[HSE06] WSTe [#8], uniaxial strain ε = -2.4% along [100]: calculated VBM–CBM gap = 1.2 eV
[SevenNet-0 (machine-learned potential)] ordered NiGe0.4Si0.6 [#123] (remark: doubtful: it relaxed to a cell whose proportions differ from the given one's by over 8%): bulk modulus = 151 GPa
[AM05+U] Nd2PdO4 [I4/mmm]: maximum local spin moment = 2.878 Bohr magnetons
[PBE] PrMnPb [#62] (remark: 4f levels left out): calculated band gap on the k-point mesh, which may exceed the true gap (0 if below 0.1 eV) = 0.00 eV
[r²SCAN] Sc8InGaAl2N12 [P-1], -4.5% biaxial strain in the (001) plane, other dimensions held (remark: without LO-TO splitting): highest phonon wavenumber at q = 0 (without LO–TO splitting) = 803 cm-1
[PET-OMAD-S (machine-learned potential)] Li3Cu3NAs [#47]: cell volume per atom = 20 Å^3/atom
[PBE] SbP, sheet, +4.5% biaxial strain in its plane (remark: doubtful): VBM depth below vacuum = 4.5 eV
[r²SCAN] spinel CdCr2S4, +2.25% isotropic strain within the (001) plane (remark: without LO-TO splitting): highest phonon wavenumber at q = 0 (without LO–TO splitting) = 378 cm-1 [measured: unstrained CdCr2S4 (cubic spinel, Fd-3m): highest zone-centre phonon 396 cm⁻¹ (single crystal, Raman scattering)]
[PBEsol] Ti2Ni2Cu2Al9 [#156], sheared by +2.25% between the [0001] and [11-20] axes: mean nearest-neighbour distance = 2.482 Å, d_min(Cu–first shell) = 2.412 Å, longest Cu–neighbour distance in the first coordination sphere = 3.120 Å
[LDA] HgMnS2 [#156] (remark: not the ground state): cell volume per atom = 22 Å^3/atom
[LDA] Ti2Nb2MoC5 [#166]: DOS near E_F (about ±0.2 eV) = 0.325 states/eV per atom
[LDA (VWN)] WSb2 [Pnnm]: DOS near E_F (about ±0.2 eV) = 0.806 states/eV per atom
[PBEsol] GaBP2 [#115], under 10 GPa pressure: relative change in volume ΔV/V_0 = -7.092 %
[LDA] PdAuSn2 [#164], uniaxial strain ε = -1% along [0001]: DOS near E_F (about ±0.2 eV) = 0.375 states/eV per atom, Fermi velocity averaged over the Fermi surface = 9.078 10⁵ m/s
[WC] LiVF3 [#148], -0.5% isotropic strain within the (0001) plane (remark: doubtful): CBM effective mass = 4.87 m_0
[LDA] Al3PAs2 [#119] (remark: doubtful: it includes the strain energy of another functional's geometry): E_form = -0.5 eV per atom
[PET-OMAD-S (machine-learned potential)] LiSi2 [#164]: E_form = 0.0 eV per atom
[PBE] MnMoGe2 [#4], -2% isotropic strain within the (001) plane: unit-cell parameter a = 4.835 Å, b = 4.784 Å, c = 5.016 Å, crystal density = 8.476 g/cm³, mean nearest-neighbour distance = 2.475 Å, d_min(Ge–first shell) = 2.459 Å
[PBEsol] CePd2Ga2 [#129], -0.75% isotropic strain within the (110) plane: total magnetic moment per atom = 0.1 μB per atom
[PBEsol] 3C-SiC: longitudinal wave speed c_L in a polycrystal = 12.10 km/s, v_t (polycrystal) = 7.629 km/s, θ_D^el = 1147 K [measured: longitudinal speed of sound 11.2 km/s (cubic), Debye temperature 1200 K (3C, quoted as acoustic-phonon Debye temperature, approximate); SiC (P63mc): transverse speed of sound 7.64 km/s (ceramic, pressureless sintered Enhanced Hexoloy, residual porosity, density 3.156 g/cm3, ultrasonic)]
[PBEsol] Ir2Ni2SiGe3 [#6]: d_min(Ge–first shell) = 2.362 Å, longest Ge–neighbour distance in the first coordination sphere = 2.830 Å
[SevenNet-0 (machine-learned potential)] Bi2GaInS6 [#187], [0001] axis strained by +3%, remaining dimensions unchanged: energy relative to the unstrained structure = 5.230 meV atom⁻¹, uniaxial tensile stress (negative in compression) = 2.113 GPa
[SevenNet-l3i5 (machine-learned potential)] NbTeF2 [#123]: G_Hill = 34.26 GPa, modulus of elasticity (Hill average) = 90.43 GPa, elastic tensor component C11 = 215.2 GPa, elastic tensor component C12 = 19.58 GPa, elastic tensor component C13 = 7.50 GPa, elastic tensor component C33 = 253.0 GPa
[r²SCAN] ordered In0.75Ga0.25N [#6]: unit-cell parameter a = 5.591 Å, b = 3.447 Å, c = 6.004 Å, crystal density = 6.749 g/cm³, mean nearest-neighbour distance = 2.052 Å, cell angle beta (conventional cell) = 90.09 deg